Simulation summary

[DFT (r2SCAN)] tetragonal Al3BN2P2 (space group #115), at 4 GPa: (V − V_0)/V_0 = -2.394 %
[DD-r²SCANH+SOC] rhombohedral KNa4Cl5 (space group #166): calculated minimum direct band gap = 8.673 eV
[PBEsol+SOC] orthorhombic La2Ag2ZnHgGa4 (space group #21): density of states within about 0.2 eV of the Fermi energy = 0.377 states/eV per atom
[r²SCAN+D3(BJ)] trigonal HfVBr6 (space group #162): effective mass of electrons = 1.10 m₀
[evGW0@r²SCAN] Ba2Te2SeS (space group P1), +2.4% biaxial strain in the (001) plane, other dimensions held: calculated minimum direct band gap = 2.389 eV
[DFT (PBEsol)] NaRhO2 (space group R3m): calculated bandgap energy = 1.11 eV [observed: NaRhO2 (R-3m): band gap = 1.8 eV (298 K, UV-vis diffuse reflectance)]
[DFT (PBEsol)] rhombohedral CdCN2 (space group #166): bulk modulus B_0 = 98 GPa
[DFT (PBEsol)] tetragonal MnFe2Al3 (space group #123), at 8 GPa: V/N = 11.4 Å³/atom
[DFT (r2SCAN)] cubic perovskite KTaO3, -2.4% uniaxial strain along [001]: mass density = 7.124 g/cc, avg. NN distance r_NN = 2.139 Å, shortest bond length from Ta to its first coordination sphere = 1.947 Å, d_max from Ta to its first coordination shell = 2.003 Å, mean lateral strain ε_lat = 0.381 % [observed: unstrained KTaO3 (cubic, Pm-3m): density = 7.015 g/cm³ (single crystal)]
[MACE-MPA-0 (machine-learned potential)] MoRu3RhAl3 (space group Amm2): bulk modulus B_0 = 235 GPa
[SCAN] tetragonal Li5PS (space group #123) (remark: doubtful: the cell isn't fully relaxed): calculated minimum direct band gap = 2.566 eV
[r²SCAN+D3(BJ)-ATM] ScTaO4 (space group C2/m): effective mass of electrons = 0.94 m₀
[WC] cubic Pb2AlTaO6 (space group #225): E_form = -2.38 eV per atom
[TM] orthorhombic Ta3Rh5 (space group #65): density of states within about 0.4 eV of the Fermi energy = 0.765 states/eV per atom
[vdW-DF-cx] tetragonal Zr2Nb (space group #139): density of states within about 0.2 eV of the Fermi energy = 1.656 states/eV per atom, mean carrier speed at the Fermi energy = 3.487 10⁵ m/s
[hybrid DFT (HSE06)] monoclinic Be2SnGeSb2As2 (space group #5): effective mass of electrons = 0.19 m₀